Simulation summary

Q: What does r2SCAN give for a neutral Mg-on-Hf antisite defect in MgHfO3 (space group R-3, #148) (70-atom simulation cell, with respect to the elemental phases) (remark: doubtful)?
A: The energy of formation is 8.16 eV.

Task: estimate the HSE12s result for the (110) YSc2Ni3 surface (space group P4/mmm, #123) (film thickness 6.8 Å).
Answer: calculated band-gap energy 0.00 eV

Q: What does PBEsol give for Cs2InCrI5Cl (space group I4mm, #107) (remark: not the ground state)?
A: The average volume per atom is 38.7 Å³ per atom.

Q: What does MACE-MPA-0 (machine-learned potential) give for monoclinic wolframite-type CuWO4 (space group P2/c) (remark: not the ground state)?
A: The average volume per atom is 11.6 Å³ per atom.
In the lab, CuWO4 (P-1) shows a volume of 11.10 Å³/atom (diffraction).

Q: What does PBEsol give for the (100) Ta2Rh surface (space group I4/mcm, #140) (film thickness 12.5 Å)?
A: The surface energy γ is 2.84 J m⁻².

Q: What does PBEsol give for a neutral Mg vacancy (site 2 of 3) in Sr2Mg4Sn3Bi (space group P-4m2, #115) (30-atom simulation cell, with respect to the elemental phases)?
A: The energy of formation is 1.52 eV.

Task: estimate the PBEsol result for Nb2Ru3Al (space group P4/mmm, #123).
Answer: E_f -0.43 eV/atom

Q: What does PET-OMAD-S (machine-learned potential) give for the (110) ZrPtCuAl surface (space group F-43m, #216) (film thickness 6.7 Å)?
A: The surface energy γ is 1.57 J m⁻².

Q: What does HSE06 give for a sheet of MnCoTe2 (space group P-4m2) (1 layer)?
A: The net spin moment is 1.50 Bohr magnetons per atom.

Task: estimate the PBEsol result for LaAgGa2In (space group F222, #22).
Answer: average volume per atom 21.2 Å³ per atom

Q: What does r2SCAN give for Ti3NbRu4 (space group P4/mmm, #123)?
A: The E_f is -0.70 eV/atom.

Task: estimate the PBEsol result for a neutral Sn vacancy in PbSnS2 (space group P-1, #2) (32-atom simulation cell, with respect to the elemental phases) (remark: doubtful).
Answer: energy of formation 0.93 eV

Q: What does LDA give for I substituting for Te (site 3 of 4) in Mg3Zn5Se4Te4 (space group Pm) (1 in 8)?
A: The calculated widest DOS gap near the Fermi level E_F is 0.917 eV and the calculated energy gap between occupied and unoccupied states is 0.000 eV.

Task: estimate the PBEsol result for Ga-site Fe (next to 1 In, 1 S and 2 Se) in a sheet of ordered In0.25Ga0.75Se0.75S0.25 (1 in every 12 substituted).
Answer: calculated widest DOS gap near the Fermi level E_F 0.661 eV and calculated energy gap between occupied and unoccupied states 0.204 eV

Task: estimate the PBEsol result for the (110) FeRhCoGa surface (space group F-43m, #216) (film thickness 4.1 Å) (remark: doubtful).
Answer: spin polarisation near the Fermi level -45.01 %

Task: estimate the r²SCAN+D3(BJ)-ATM result for CaVGe3 (space group P63/mmc).
Answer: average volume per atom 18.4 Å³ per atom

Q: What does HSE06 give for the (110) surface of InSn (space group I41/amd) (6.9 Å film)?
A: The electronic DOS in a window of about ±0.2 eV centered on the Fermi energy is 0.349 states/eV per atom.

Task: estimate the PBEsol result for a neutral Se vacancy in ordered Mg0.25Cd0.75Se0.25Te0.75 (space group R3m, #160) (32-atom simulation cell, with respect to the elemental phases).
Answer: energy of formation 3.31 eV

Q: What does HISS+SOC give for the (100) Zr2PtSi2 surface (space group P4/mbm, #127) (film thickness 6.3 Å)?
A: The calculated E_g^dir is 0.496 eV.

Q: What does optB88-vdW give for a neutral Rh-on-Ir antisite defect (site 2 of 3) in Ir5RhAl6 (space group Cmmm, #65) (36-atom simulation cell, with respect to the elemental phases) (remark: doubtful: it includes the strain energy of another functional's geometry)?
A: The energy of formation is -0.35 eV.

Task: estimate the r²SCAN+SOC result for Rh-site Au in Nb6MnRh (space group Pm-3, #200) (1 in every 4 substituted).
Answer: electronic DOS in a window of about ±0.4 eV centered on the Fermi energy 0.849 states/eV per atom

Q: What does MS0 give for the (100) Cr2As surface (space group P4/nmm, #129) (film thickness 8.7 Å) (remark: doubtful)?
A: The electron work function is 4.20 eV.

Task: estimate the r²SCAN+rVV10 result for Na4NiTeO6 (space group P-1, #2).
Answer: maximum local spin moment 1.669 μB

Task: estimate the HSE06 result for In2Ga5GeP2As6 (space group P1, #1) (short dopant–dopant distance) (remark: doubtful: it includes the strain energy of another functional's geometry).
Answer: defect–defect interaction energy (negative if attractive) -0.166 eV